Simulation summary

TiCr5 (space group C2/m), (010) plane strained biaxially by -0.8%; WC; average DOS within approximately ±0.2 eV of the Fermi level: 0.640 states/eV per atom; energy relative to the unstrained structure: 1.567 meV/atom; ⟨σ∥⟩ (tension positive): -2.704 GPa
VNi2 (space group Cmcm), on the lattice of NbNi2; r²SCAN+rVV10; average DOS within approximately ±0.4 eV of the Fermi level: 0.830 states/eV per atom
NaCl-type CdSe, at a pressure of 0.5 GPa; HSE06 (remark: doubtful); theoretical band gap Eg: 0.38 eV [experimental value: CdSe (phase not stated) at ambient pressure: band gap 1.7 eV (bulk macrocrystals)]
GaAl4As2Bi3 (space group I-4m2); PET-OMAD-S (machine-learned potential); K0: 49 GPa
BaSe3 (space group P-421m); r²SCAN+D3(BJ)-ATM+SOC (remark: doubtful: it includes the strain energy of another functional's geometry); E_f: -1.26 eV per atom
ScBiO4 (space group P2/c); MACE-MPA-0 (machine-learned potential); Debye temperature from elastic constants: 426.4 K
zinc blende MgS; r²SCAN; volume: 22.6 Å³/atom [experimental value: MgS (Fm-3m): volume 17.61 Å³/atom (diffraction)]
SrInF5 (space group P-1); PET-MAD-S 1.6 (machine-learned potential); volume: 15.7 Å³/atom
Pd2Cd5Au (space group Cmmm); r²SCAN; volume: 18.2 Å³/atom
PtNiCu2 (space group I4/mmm); PET-OMat-S (machine-learned potential) (remark: without LO-TO splitting); maximum zone-center phonon frequency (no LO-TO splitting): 236 cm⁻¹
MoWO4Cl4 (space group Pm); LDA; E_f: -1.83 eV per atom
BaRuPb2O6 (space group R-3), in the CaRuPb2O6 lattice; HISS; theoretical band gap Eg: 0.00 eV
PtAg5 (space group P2/m); r²SCAN; average DOS within approximately ±0.4 eV of the Fermi level: 0.258 states/eV per atom; highest phonon frequency at q = 0 for the cell used in the calculation: 177.9 cm⁻¹
Si3Ge (space group Fm-3m), on the lattice of Ga3Ge; r²SCAN (remark: doubtful: the k-mesh, or the interpolation on it, may be too coarse); average DOS within approximately ±0.2 eV of the Fermi level: 0.444 states/eV per atom; average Fermi velocity: 14.30 10⁵ m/s
Cs2Ag2SiC3 (space group Pmm2); PBEsol; average high-frequency dielectric constant: 4.176; static refractive index n(0) averaged over directions: 2.044
La4Sc4SeS (space group C2/m), on the lattice of La4Al4SeS; SevenNet-l3i5 (machine-learned potential); frequency of the lowest Γ-point optical mode (negative values denote imaginary frequencies): -35.85 cm⁻¹
SrSn3O4 (space group P-62c); PBEsol; frequency of the lowest Γ-point optical mode (negative values denote imaginary frequencies): -106.0 cm⁻¹; average high-frequency dielectric constant: 6.749; static refractive index n(0) averaged over directions: 2.598
InAlTe3 (space group R32); PBEsol; E_f: -0.27 eV per atom
WTiS2Se2 (space group P-6m2); GFN1-xTB (tight binding); volume: 17.6 Å³/atom
LuIr4Au (space group F-43m), in the LuNi4Au lattice; mBEEF; average DOS within approximately ±0.2 eV of the Fermi level: 0.827 states/eV per atom
NbGa (space group Cmcm), -1% biaxial strain in the (010) plane; HSE06; volume: 16.2 Å³/atom
FrCsAt2 (space group P4/mmm), +1.6% biaxial strain in the (001) plane, other dimensions held; SCAN0; theoretical band gap Eg: 4.43 eV
Ti3GaN2 (space group P63/mmc); SevenNet-l3i5 (machine-learned potential) (remark: without LO-TO splitting); maximum zone-center phonon frequency (no LO-TO splitting): 593 cm⁻¹
AgCr4NiS8 (space group F-43m), in the AgCr4NiSe8 lattice; PET-OMat-S (machine-learned potential); frequency of the lowest Γ-point optical mode (negative values denote imaginary frequencies): 66.50 cm⁻¹
Al2O3 (space group Cmc21), +2% biaxial strain in the (001) plane; mBJ; theoretical smallest direct gap: 6.334 eV [experimental value: unstrained Al2O3 (R-3c): band gap 9.57 eV (at an unstated temperature, by vacuum ultraviolet spectroscopy)]
RbHS (space group Cmc21), at a pressure of 3 GPa; DD-r²SCANH; theoretical smallest direct gap: 6.494 eV
PbMg4SeTe4 (space group I4/mmm), at 2 GPa; r²SCAN (remark: doubtful); average high-frequency dielectric constant: 9.698; static refractive index n(0) averaged over directions: 3.114
TiW2CN2 (space group Amm2); LAK (remark: doubtful: it includes the strain energy of another functional's geometry); E_f: -0.50 eV per atom
Ga5AlP4Sb2 (space group Pmm2), (001) plane strained biaxially by -0.75%; MACE-MPA-0 (machine-learned potential); frequency of the lowest Γ-point optical mode (negative values denote imaginary frequencies): 51.11 cm⁻¹
SrPdAs (space group I41md); WC; theoretical band gap Eg: 0.00 eV
LaY5Mo2O12 (space group P1); r²SCAN (remark: doubtful); electron effective mass: 1.72 mₑ
AuAgSn (space group P4/nmm); PET-OMAD-S (machine-learned potential) (remark: without LO-TO splitting); maximum zone-center phonon frequency (no LO-TO splitting): 142 cm⁻¹